Task: estimate the DFT-LDA result for BiSb3Se6 [R3m].
Answer: mean atomic volume 25.9 A^3/atom

Task: estimate the PET-OMat-S (machine-learned potential) result for Co3 Ni2 Si10 [C2/m, monoclinic].
Answer: mean atomic volume 12.9 A^3/atom

Task: estimate the PBE+U result for Eu2 Ga10 Os2 Pt1 [P4/mbm, tetragonal].
Answer: mean atomic volume 18.0 A^3/atom

Task: estimate the PET-OMAD-S (machine-learned potential) result for Ga9 Pb1 [C2, monoclinic].
Answer: mean atomic volume 19.4 A^3/atom

Q: What does PET-OMAD-S (machine-learned potential) give for Ga3SbBi2 [P3m1]?
A: The mean atomic volume is 30.6 A^3/atom.

Task: estimate the PET-OMat-S+D3(BJ) (machine-learned potential) result for Mo1 S2 Se2 W1 [Pm, monoclinic] (-1% isotropic strain within the (001) plane).
Answer: mean atomic volume 18.4 A^3/atom

Task: estimate the DFT-LDA result for beta-Li3PO4 [Pmn21].
Answer: mean atomic volume 9.3 A^3/atom
Experimentally, it has a volume of 9.72 Å³/atom (diffraction).

Q: What does PET-OMat-S (machine-learned potential) give for Ag3 Cu3 N2 [P4̄m2, tetragonal] (ε_[110] = +1.5%, uniaxial)?
A: The mean atomic volume is 17.0 A^3/atom.

Q: What does PBE+D3(BJ) give for As1 Ga2 P1 [P4̄m2, tetragonal]?
A: The mean atomic volume is 21.7 A^3/atom.

Task: estimate the GGA-PBEsol result for β-Co.
Answer: mean atomic volume 10.5 A^3/atom
Experimentally, Co (Fm-3m) has a volume of 11.13 Å³/atom (291 K, diffraction).

Task: estimate the MACE-MPA-0 (machine-learned potential) result for N1 Pr1 [Fm3̄m, cubic].
Answer: mean atomic volume 17.7 A^3/atom
Experimentally, N1 Pr1 (Fm-3m) has a volume of 16.73 Å³/atom (diffraction).

Task: estimate the GGA-PBE result for Au2 K3 O2 Rb3 [P4̄m2, tetragonal] (ε_[110] = -2.4%, uniaxial).
Answer: mean atomic volume 32.5 A^3/atom

Task: estimate the PBE+D3(BJ) result for WSTe [P63mc] (P3m1 order with 40% unlike pairs).
Answer: mean atomic volume 20.4 A^3/atom

Q: What does MACE-MPA-0 (machine-learned potential) give for rhodochrosite (MnCO₃) (-1.5% isotropic strain within the (101̄0) plane)?
A: The mean atomic volume is 10.8 A^3/atom.
In experiments on unstrained MnCO3 (R-3c), the volume is 10.28 Å³/atom (diffraction).

Q: What does GGA-PBEsol give for N2 Ru1 Zr1 [R3̄m, rhombohedral]?
A: The mean atomic volume is 10.3 A^3/atom.

Task: estimate the GGA-PBEsol result for C2 Mn1 W1 [Amm2, orthorhombic].
Answer: mean atomic volume 9.0 A^3/atom

Task: estimate the MACE-MPA-0 (machine-learned potential) result for Hf1 O6 Pb2 Zr1 [P4mm, tetragonal].
Answer: mean atomic volume 14.9 A^3/atom

Task: estimate the PET-OMat-S+D3(BJ) (machine-learned potential) result for In1 N2 Sc1 [P4/mmm, tetragonal] (ε_[001] = -1.5%, uniaxial).
Answer: mean atomic volume 11.9 A^3/atom

Q: What does MACE-MPA-0 (machine-learned potential) give for Pb3 Se2 Te1 [P3̄m1, trigonal]?
A: The mean atomic volume is 31.9 A^3/atom.

Q: What does MACE-MPA-0 (machine-learned potential) give for Nb1 O4 V1 [Cmmm, orthorhombic] (+2.25% isotropic strain within the (001) plane) (remark: not the ground state)?
A: The mean atomic volume is 12.0 A^3/atom.

Task: estimate the GGA-PBE result for As1 Ga1 In1 N1 [Pmm2, orthorhombic].
Answer: mean atomic volume 19.4 A^3/atom

Task: estimate the PET-OMat-S+D3(BJ) (machine-learned potential) result for BaAg2GeS4 [I-42m] (+2% biaxial strain in the (001) plane).
Answer: mean atomic volume 23.5 A^3/atom
In experiments on unstrained BaAg2GeS4 (I-42m), the volume is 23.36 Å³/atom (diffraction).

Task: estimate the GGA-PBEsol result for As1 Ba1 P1 Pd2 [P4/mmm, tetragonal] (+2% isotropic strain within the (001) plane).
Answer: mean atomic volume 21.2 A^3/atom

Q: What does RPBE give for Ge3TiO8 [Cmmm]?
A: The mean atomic volume is 11.0 A^3/atom.

Q: What does MACE-MPA-0 (machine-learned potential) give for O2 Ti1 [P4₁2₁2, tetragonal] (P = 4.5 GPa)?
A: The mean atomic volume is 15.5 A^3/atom.
Experiment gives O2 Ti1 (P42/mnm) at ambient pressure a volume of 10.39 Å³/atom (300 K, diffraction).

Q: What does r²SCAN give for Ba2 O6 Pb1 Ti1 [Amm2, orthorhombic] (+1.5% isotropic strain within the (001) plane)?
A: The mean atomic volume is 14.9 A^3/atom.

Q: What does Tersoff (force field) give for 3C-SiC [F-43m] (-2.4% uniaxial strain along [001])?
A: The mean atomic volume is 9.7 A^3/atom.
Experimentally, unstrained SiC (F-43m) has a volume of 10.35 Å³/atom (diffraction).

Q: What does SevenNet-0 (machine-learned potential) give for Ba2 Hf1 O6 Zr1 [P4/mmm, tetragonal]?
A: The mean atomic volume is 15.1 A^3/atom.

Task: estimate the RPBE result for Ga1 N3 Sc2 [P3m1, trigonal].
Answer: mean atomic volume 14.1 A^3/atom

Q: What does GGA-PBEsol give for Cu2 Ta1 Zr1 [P4mm, tetragonal] (P = 4 GPa)?
A: The mean atomic volume is 15.3 A^3/atom.

Q: What does GGA-PBEsol give for Ge1 O4 Si1 [P2₁, monoclinic] (-0.5% isotropic strain within the (001) plane)?
A: The mean atomic volume is 14.6 A^3/atom.

Task: estimate the rSCAN result for L12 NaPb₃.
Answer: mean atomic volume 29.4 A^3/atom
Experimentally, it has a volume of 29.13 Å³/atom (diffraction).